Computed values

Compound; Symmetry; Case; Functional; Remark; Result; experimental value
technetium chloride TcCl3; P-62m, hexagonal; -; r2SCAN+rVV10; -; "largest atomic moment 0.94 μB; magnetisation 0.00 T"; -
iron tungsten chloride FeWCl6; Cm, monoclinic; -; r2SCAN+U+rVV10; -; density 3.82 g/cm³; -
LiBePO4; Pna21; -; r2SCAN; -; calculated least direct gap 7.28 eV; -
Na2Pt2In intermetallic; C2/c, monoclinic; -; r2SCAN; -; formation energy -0.4 eV per atom; -
(ClO2)SbF6; P2/c, monoclinic; -; r2SCAN+rVV10; -; formation energy -1.7 eV per atom; -
potassium iron fluoride K3Fe8F24; Pm-3m, cubic; -; r2SCAN+U+rVV10; -; "density 3.41 g/cm³; energy above competing phases 24 meV/atom; states at Fermi level 0.49 per eV per atom"; -
lithium manganese mercury oxide Li2Mn2Hg13O3; P-1, triclinic; -; r2SCAN; -; formation energy -0.7 eV per atom; -
Mg3PN; Pm-3m, cubic; -; r2SCAN; -; "density 2.72 g/cm³; energy above competing phases 11 meV/atom"; -
lithium copper cobalt oxide Li2Cu2Co5O10; P-3m1, trigonal; -; r2SCAN; the magnetic order is undecided; magnetic moment 0.0 μB per atom; -
BaLa2ZrO6; R-3; -; r2SCAN; -; formation energy -3.5 eV per atom; -
silver magnesium fluoride AgMgF3; R-3, rhombohedral; -; r2SCAN; -; formation energy -2.7 eV per atom; -
rubidium lutetium silver telluride RbLuAgTe4; P4/nmm, tetragonal; -; PBEsol; -; magnetic moment 0.0 μB per atom; -
HeAl2F6; Fd-3m, cubic; -; DD-r2SCANH; -; excess of the least direct gap over the band gap by DD-r2SCANH 0.43 eV; -
CoFeBO4; Pnma, orthorhombic; -; r2SCAN; -; "largest atomic moment 3.81 μB; magnetisation 0.00 T; lead of parallel spins over the best other order -111 meV per magnetic atom"; -
C1b MnPtSb; -; -; r2SCAN; -; volume 20 Å³ per atom; volume = 19.86 Å³/atom (diffraction)
cesium osmium chloride CsOsCl6; F-43m, cubic; -; r2SCAN+rVV10; -; formation energy -1.2 eV per atom; -
LiCuBeGe; F-43m; -; r2SCAN; -; formation energy 0.0 eV per atom; -
nickel scandium titanium oxide NiSc2TiO6; R3, rhombohedral; -; r2SCAN+U; -; "largest atomic moment 1.70 μB; magnetisation 0.21 T; lead of parallel spins over the best other order 0.0 meV per magnetic atom"; -
CsCrF4; P-62m; -; r2SCAN+U; -; "gain of a non-collinear order over the lowest collinear one 0.6 meV per magnetic atom; gain of a non-collinear order with the crystal held 0.0 meV per magnetic atom; gain of a non-coplanar order over the lowest flat or collinear one 0.0 meV per magnetic atom; gain of the lowest order found, collinear or not, over the try's own 0.9 meV per magnetic atom; angle between the nearest spins that lie on no one line 120 °; net moment per magnetic atom with spins free to turn 0.00 μB"; -
zinc manganese chromium oxide ZnMnCrO4; C2/c, monoclinic; element: Mn; r2SCAN+U+V (U and V by linear response); -; largest moment of an atom by r2SCAN+U+V 3.43 μB; -
Lu2O2S; P6_3/mmc, hexagonal; -; r2SCAN; -; "density 8.93 g/cm³; energy above competing phases -92 meV/atom; cohesive energy 6.91 eV/atom"; Lu2O2S (P-3m1): density = 8.9 g/cm³
AlPS; Pnma, orthorhombic; -; r2SCAN; -; volume 22 Å³ per atom; -
half-Heusler LiMgP; -; -; PBE; -; formation energy -0.8 eV per atom; -
Sr3Fe2O4Cl2; I4/mmm, tetragonal; -; r2SCAN+U; -; "swelling on filling with F 3.6 %; mean binding energy of F in the voids 3.98 eV per atom; energy above rivals once filled with F 96 meV per atom; mean binding energy of the F that fills it 3.98 eV; size of the change of volume for each F atom added 6.7 Å³"; -